silver cadmium germanide (Ag6CdGe) (space group P4/mmm)
functional: HSE06 hybrid DFT
remark: doubtful: the cells may differ in a second way, such as a distortion that only some of them made, so their differences needn't come from the stated change
softest optical mode frequency at q = 0 (negative if unstable): 66.24 cm-1

C7H5NO5 (space group P-1), +1.6% biaxial strain parallel to (100)
functional: r2SCAN+rVV10
volume per atom: 9.5 A^3/atom
expt.: unstrained C7H5NO5 (P-1): volume = 9.91 Å³/atom (120 K, diffraction)

Mg-Ni-Au-Zn compound Mg2NiAu3Zn10 (space group Cm)
functional: HSE06 hybrid DFT
density of electronic states g(E) within roughly 0.4 eV on either side of the Fermi level: 0.253 states/eV per atom

B2 PdCu (space group Pm-3m)
functional: HSE06 hybrid DFT
remark: doubtful: it includes the strain energy of another functional's geometry
E_form: -0.21 eV per atom
expt.: formation enthalpy = -25.3 kJ/mol

Lu2S2Te (space group Immm)
functional: PET-OMat-S (machine-learned potential)
E_form: -1.83 eV per atom

Pb4CdS5 (space group I4/mmm)
functional: r2SCAN meta-GGA
strong-absorption onset (α = 10 μm⁻¹): 2.058 eV
reflectance at 589 nm: 39.60 %
refractive index at 589 nm: 4.325
imaginary part of the refractive index at 589 nm: 0.536
refractive index at 193 nm: 1.089
imaginary part of the refractive index at 193 nm: 1.726

Fe-Co-Al compound Fe3Co2Al3 (space group R3m), at p = 6 GPa
functional: DFT (PBEsol)
lattice parameter a: 3.936 Å
c lattice constant: 19.35 Å
D_calc: 7.028 g cm⁻³
mean distance to the closest neighbouring atom: 2.388 Å
minimum first-shell coordination distance d_min of Al: 2.378 Å
d_max from Al to its first coordination shell: 2.790 Å

Cu-Au-Sn compound Cu2AuSn (space group P4/mmm)
functional: r2SCAN meta-GGA
remark: doubtful
Fermi velocity averaged over the Fermi surface: 11.24 10⁵ m/s

Ti-Cu compound TiCu5 (space group F-43m)
functional: PET-OMAD-S (machine-learned potential)
softest optical mode frequency at q = 0 (negative if unstable): 58.68 cm-1

U-Cr compound UCr2 (space group Fd-3m)
functional: DFT-LDA
E_form: 0.25 eV per atom

molybdenum rhenium sulfide (MoReS4) (space group Pmmn)
functional: r2SCAN+D3(BJ)
computed VBM–CBM gap: 0.00 eV

thallium lithium zinc sulfide (TlLiZnS2) (space group I-4m2)
functional: AM05
remark: without LO-TO splitting
highest Γ-point phonon frequency: 460 cm-1

PdAgGa2 (space group P4/mmm)
functional: WC
volume per atom: 15.4 A^3/atom

Al2B3As3Sb2 (space group Imm2)
functional: DFT (PBEsol)
volume per atom: 18.9 A^3/atom

HfTa2SiC4 (space group P3m1), at the lattice parameters of HfTi2SiC4
functional: HSE06 hybrid DFT
computed VBM–CBM gap: 0.00 eV

Ba2HgSe2F2 (space group P-4m2)
functional: HSE12
computed VBM–CBM gap: 2.45 eV